{"formula": "WAlN₂", "sg": "P3m1", "xc": "MACE-MPA-0 (machine-learned potential)", "mean atomic volume [Å^3/atom]": 11.1}
{"formula": "Si-III", "xc": "PET-MAD-S 1.6 (machine-learned potential)", "mean atomic volume [Å^3/atom]": 18.4, "experiment": "volume 18.26 Å³/atom (diffraction)"}
{"formula": "ScInO₃", "sg": "Pna2₁", "xc": "SCAN", "mean atomic volume [Å^3/atom]": 11.8}
{"formula": "6H-ZnS", "xc": "DFT (PBE)", "mean atomic volume [Å^3/atom]": 20.2, "experiment": "ZnS (4-layer polytype, P63mc): volume 19.81 Å³/atom (diffraction)"}
{"formula": "Pb₂Si₃Ge₅", "sg": "I-4m2", "xc": "DFT (PBEsol)", "mean atomic volume [Å^3/atom]": 24.9}
{"formula": "Hf2ZrSe4Te2", "sg": "C2/m", "xc": "PBE+D3(BJ)", "mean atomic volume [Å^3/atom]": 26.0}
{"formula": "RuSi", "sg": "R-3m", "xc": "PW91", "mean atomic volume [Å^3/atom]": 12.7}
{"formula": "HfTi₂N₃", "sg": "C2/c", "xc": "DFT (PBEsol)", "mean atomic volume [Å^3/atom]": 10.1}
{"formula": "Li₂BiSbO₆", "sg": "Amm2", "xc": "DFT (PBE)", "mean atomic volume [Å^3/atom]": 15.7}
{"formula": "SiC", "sg": "P2₁", "xc": "SevenNet-l3i5 (machine-learned potential)", "mean atomic volume [Å^3/atom]": 10.9, "experiment": "SiC (R3m): volume 10.36 Å³/atom (diffraction)"}
{"formula": "BaSeS", "sg": "Cc", "xc": "DFT (PBE)", "mean atomic volume [Å^3/atom]": 32.2}
{"formula": "MgCdZn₂O₄", "sg": "Pm", "xc": "DFT-LDA", "mean atomic volume [Å^3/atom]": 12.4}
{"formula": "CdP2", "sg": "I4122", "xc": "r2SCAN meta-GGA", "mean atomic volume [Å^3/atom]": 22.4, "experiment": "CdP2 (Pna21): volume 23.07 Å³/atom (diffraction)"}
{"formula": "Si₂GeC", "sg": "P-4m2", "xc": "GFN1-xTB (tight binding)", "mean atomic volume [Å^3/atom]": 16.3}
{"formula": "WMo₃Se₄S₂Te₂", "sg": "Pm", "xc": "optB88-vdW", "mean atomic volume [Å^3/atom]": 22.3}
{"formula": "ZrVSi", "sg": "P4/nmm", "xc": "PET-OMat-S (machine-learned potential)", "mean atomic volume [Å^3/atom]": 16.4, "experiment": "volume 16.41 Å³/atom (diffraction)"}